Calculated properties

W2MoVS8 (space group Pmm2) was studied in optB88-vdW, where its density of states within about 0.4 eV of the Fermi level equals 0.238 states/eV per atom.

tetragonal Pb2ZnTe3 (space group I4/mmm) (at 2 GPa) was studied in DFT-r2SCAN, where its volume equals 30 Å³/atom.

rhombohedral Li8IrO6 (space group R-3) (at 2.5 GPa) was studied in DFT-r2SCAN, where its lattice constant a equals 5.366 Å, its lattice constant c equals 14.79 Å, its density equals 4.644 g/cm³, its mean distance to the nearest neighbour equals 1.894 Å and its mean distance from the Ir site to its 6 nearest neighbours equals 2.057 Å. Measurements on Li8IrO6 (Li8SnO6 type, R-3) at ambient pressure find a = 5.415, c = 15.058 Å.

Within DFT-PBE, orthorhombic Hf3Nb4 (space group Fmm2) (-1.5% uniaxial strain along [010], other dimensions held) is found to have a calculated band gap of 0.0 eV.

Within GW (G0W0@LDA), orthorhombic SnSiO4 (space group Cmmm) (+1% uniaxial strain along [100], other dimensions held) is found to have a calculated smallest direct gap of 3.671 eV.

orthorhombic Li4Pd3AuPb4 (space group C222) was studied in SevenNet-0 (machine-learned potential), where its bulk modulus equals 42 GPa.

Within MACE-MPA-0 (machine-learned potential), monoclinic Mo3FeN4 (space group P2/m) (+1.5% uniaxial strain along [010]) is found to have a volume of 10 Å³/atom.

monoclinic InGaAlN3 (space group Cc) was studied in PBEsol+D3(BJ) (remark: doubtful: it includes the strain energy of another functional's geometry), where its energy relative to the Cm order with 71% unlike pairs equals -0.794 meV/atom.

Within HSE06@PBE, orthorhombic Al3GaSb2As2 (space group Cmm2) is found to have a calculated smallest direct gap of 1.097 eV.

monoclinic Hf3ZrO8 (space group C2/m) (-2% biaxial strain in the (001) plane) was studied in DFT-PBE, where its hole mass (harmonic mean over directions) equals 2.467 m_e, its energy relative to the unstrained cell equals 9.689 meV/atom and its mean in-plane stress, positive in tension equals -6.179 GPa.

B2 YZn (space group Pm-3m) was studied in DFT-PBE, where its volume equals 23 Å³/atom. In experiments on YZn (Pm-3m), the volume is 22.90 Å³/atom (diffraction).

Within HSE06@PBE, rhombohedral Bi2Te3 (space group R-3m) (-1.6% biaxial strain in the (0001) plane) is found to have a calculated band gap of 0.6 eV. Measurements on unstrained Bi2Te3 (R-3m) find a band gap of 0.15 eV (300 K).